We ran revPBE on alpha-AlF$_3$ (space group R-3c) and found that its volume is 12.0 Å³/atom. As measured, AlF3 (R-3c) has a volume of 10.90 Å³/atom (diffraction).
When FeNiO2 (space group Fd-3m) is calculated with MACE-MPA-0 (machine-learned potential) (remark: not the ground state), the volume is 10.2 Å³/atom.
We ran rev-vdW-DF2 on CrSe2 (space group P-3m1) and found that its volume is 19.8 Å³/atom.
When AlCoMnTa (space group F-43m) (uniaxially strained by +0.75% along [110]) is calculated with PBE, the volume is 13.2 Å³/atom.
We ran PET-MAD-S 1.6+D3(BJ) (machine-learned potential) on AlTaO4 (space group C2/m) (+1.5% biaxial strain in the (001) plane) and found that its volume is 11.9 Å³/atom. In the lab, unstrained AlTaO4 (C2/m) shows a volume of 11.73 Å³/atom (diffraction).
We ran PET-MAD-S 1.6 (machine-learned potential) on In4Al4P4Sb3As (space group R3m) and found that its volume is 26.6 Å³/atom.
We ran PET-OMat-S (machine-learned potential) on tetragonal WSi$_2$ (space group I4/mmm) and found that its volume is 13.7 Å³/atom. In experiments on it, the volume is 13.48 Å³/atom (diffraction).
When ordered Ga$_{0.25}$Al$_{0.75}$P$_{0.25}$As$_{0.75}$ (space group Cm) (uniaxially strained by -0.8% along [010]) is calculated with GFN1-xTB (tight binding), the volume is 21.9 Å³/atom.
When GaAlBN3 (space group P3m1) is calculated with r²SCAN, the volume is 9.3 Å³/atom.
When ordered Cd$_{0.4}$Hg$_{0.2}$Zn$_{0.4}$S (space group Cm) (uniaxially strained by +0.5% along [010]) is calculated with PET-MAD-S 1.6 (machine-learned potential), the volume is 23.0 Å³/atom.
When MnPS$_3$ (space group C2/m) is calculated with LDA, the volume is 18.5 Å³/atom.
When TaNbC2 (space group P-6m2) (+1.6% biaxial strain in the (0001) plane) is calculated with r²SCAN, the volume is 13.5 Å³/atom.